Al3Cu [Pm-3m] was studied in GGA-PBEsol, where its single-crystal elastic constant C44 equals 30.33 GPa, its polycrystalline Poisson's ratio ν (Hill average) equals 0.326, its isotropic aggregate VP equals 6.133 km s⁻¹, its aggregate shear-wave velocity VS equals 3.117 km s⁻¹ and its Debye temperature (elastic) equals 423.9 K.
Within PET-OMAD-S (machine-learned potential), aluminum chloride [R-3c] is found to have a single-crystal elastic constant C44 of 41.30 GPa, a polycrystalline Poisson's ratio ν (Hill average) of 0.178, an isotropic aggregate VP of 5.587 km s⁻¹, an aggregate shear-wave velocity VS of 3.495 km s⁻¹ and a Debye temperature (elastic) of 422.2 K.
Within PET-OMAD-S (machine-learned potential), Cd3STe2 [I-4m2] is found to have a single-crystal elastic constant C44 of 19.16 GPa, a polycrystalline Poisson's ratio ν (Hill average) of 0.358, an isotropic aggregate VP of 3.354 km s⁻¹, an aggregate shear-wave velocity VS of 1.575 km s⁻¹ and a Debye temperature (elastic) of 168.4 K.
Within PET-OMAD-S (machine-learned potential), hcp ruthenium [P63/mmc] (under an applied pressure of 4.5 GPa) is found to have a single-crystal elastic constant C44 of 182.3 GPa, a polycrystalline Poisson's ratio ν (Hill average) of 0.256, an isotropic aggregate VP of 6.921 km s⁻¹, an aggregate shear-wave velocity VS of 3.965 km s⁻¹ and a Debye temperature (elastic) of 555.9 K. When Ru (A3, P63/mmc) at ambient pressure is measured, the Debye temperature is 580 K. When Ru (P63/mmc) at ambient pressure is measured, the C44 is 189.1 GPa. When Ru (hcp, P63/mmc) at ambient pressure is measured, the Poisson's ratio is 0.251, the longitudinal speed of sound is 6530 m/s (293 K) and the transverse speed of sound is 3740 m/s.
GeSSe [P3m1] (-1.5% uniaxial strain along [0001]) was studied in PBE+D3(BJ), where its single-crystal elastic constant C44 equals 12.36 GPa and its polycrystalline Poisson's ratio ν (Hill average) equals 0.274.
Within PET-OMAD-S (machine-learned potential), AlScN2 [P3m1] is found to have a single-crystal elastic constant C44 of 69.49 GPa, a polycrystalline Poisson's ratio ν (Hill average) of 0.320, an isotropic aggregate VP of 8.566 km s⁻¹, an aggregate shear-wave velocity VS of 4.403 km s⁻¹ and a Debye temperature (elastic) of 636.8 K.
Within GGA-PBEsol, LaCsS2 [R-3m] is found to have a single-crystal elastic constant C44 of 21.29 GPa, a maximum phonon frequency at Γ (simulation cell) of 240.2 cm^-1, a polycrystalline Poisson's ratio ν (Hill average) of 0.271, an isotropic aggregate VP of 3.970 km s⁻¹, an aggregate shear-wave velocity VS of 2.224 km s⁻¹ and a Debye temperature (elastic) of 233.3 K.
Within GGA-PBEsol, cubic boron arsenide [F-43m] is found to have a single-crystal elastic constant C44 of 150.0 GPa, a polycrystalline Poisson's ratio ν (Hill average) of 0.146, a Vickers hardness predicted by an empirical model of 19.49 GPa, an isotropic aggregate VP of 7.700 km s⁻¹, an aggregate shear-wave velocity VS of 4.957 km s⁻¹ and a Debye temperature (elastic) of 679.6 K. Experiment gives it a C44 of 173 GPa (single crystal, 295 K, picosecond interferometry), a Poisson's ratio of 0.22 (cubic), a Knoop hardness of 1900 kgf/mm² (sphalerite) and a Debye temperature of 800 K (zincblende).
Within GGA-PBEsol, Hf3ZrN4 [P-6m2] is found to have a single-crystal elastic constant C44 of 139.4 GPa, a polycrystalline Poisson's ratio ν (Hill average) of 0.240, an isotropic aggregate VP of 6.418 km s⁻¹, an aggregate shear-wave velocity VS of 3.756 km s⁻¹ and a Debye temperature (elastic) of 549.1 K.
Within GGA-PBE, ZnLa [Pm-3m] is found to have a single-crystal elastic constant C44 of 34.13 GPa, a polycrystalline Poisson's ratio ν (Hill average) of 0.271, an isotropic aggregate VP of 3.572 km s⁻¹, an aggregate shear-wave velocity VS of 2.001 km s⁻¹ and a Debye temperature (elastic) of 221.7 K.
Within r²SCAN, Mo2WRu [Fm-3m] is found to have a single-crystal elastic constant C44 of 114.0 GPa, a direction-averaged ωp of 7.514 eV, a direction-averaged resistivity scaling figure of merit (ρ0λ) of 5.005 10⁻¹⁶ Ω m², a polycrystalline Poisson's ratio ν (Hill average) of 0.347, an isotropic aggregate VP of 5.708 km s⁻¹ and an aggregate shear-wave velocity VS of 2.766 km s⁻¹.
VZrCSi [P4/mmm] was studied in MACE-MPA-0 (machine-learned potential), where its single-crystal elastic constant C44 equals 30.38 GPa, its polycrystalline Poisson's ratio ν (Hill average) equals 0.278, its isotropic aggregate VP equals 6.210 km s⁻¹, its aggregate shear-wave velocity VS equals 3.442 km s⁻¹ and its Debye temperature (elastic) equals 474.4 K.
zinc blende indium phosphide [F-43m] was studied in GGA-PBEsol, where its single-crystal elastic constant C44 equals 43.27 GPa, its polycrystalline Poisson's ratio ν (Hill average) equals 0.292, its Vickers hardness predicted by an empirical model equals 4.873 GPa, its isotropic aggregate VP equals 4.799 km s⁻¹, its aggregate shear-wave velocity VS equals 2.599 km s⁻¹ and its Debye temperature (elastic) equals 294.0 K. In experiments on it, the C44 is 45.6 GPa (298 K), the Poisson's ratio is 0.369 (zincblende, single crystal, 300 K, stress and transverse strain within {111} plane, from measured elastic constants, ultrasonic wave velocities), the Vickers hardness is 4.35 GPa (sphalerite, 50 g load), the longitudinal speed of sound is 5.13 km/s (zincblende, 300 K), the transverse speed of sound is 3.1 km/s and the Debye temperature is 424 K (sphalerite, 200 K, calorimetric, from heat capacity at the stated temperature).
Within GGA-PBEsol, B2 ZrRu [Pm-3m] is found to have a single-crystal elastic constant C44 of 68.26 GPa, a polycrystalline Poisson's ratio ν (Hill average) of 0.313, an isotropic aggregate VP of 5.755 km s⁻¹, an aggregate shear-wave velocity VS of 3.002 km s⁻¹ and a Debye temperature (elastic) of 389.8 K.
Nb4Al2CN [P-3m1] was studied in PET-MAD-S 1.6 (machine-learned potential), where its single-crystal elastic constant C44 equals 138.3 GPa, its polycrystalline Poisson's ratio ν (Hill average) equals 0.239, its isotropic aggregate VP equals 7.090 km s⁻¹, its aggregate shear-wave velocity VS equals 4.152 km s⁻¹ and its Debye temperature (elastic) equals 564.9 K.
Within GGA-PBEsol, RuVSi [F-43m] is found to have a single-crystal elastic constant C44 of 45.14 GPa, a direction-averaged ωp of 4.331 eV, a direction-averaged resistivity scaling figure of merit (ρ0λ) of 7.393 10⁻¹⁶ Ω m², a polycrystalline Poisson's ratio ν (Hill average) of 0.410, an isotropic aggregate VP of 6.135 km s⁻¹ and an aggregate shear-wave velocity VS of 2.390 km s⁻¹.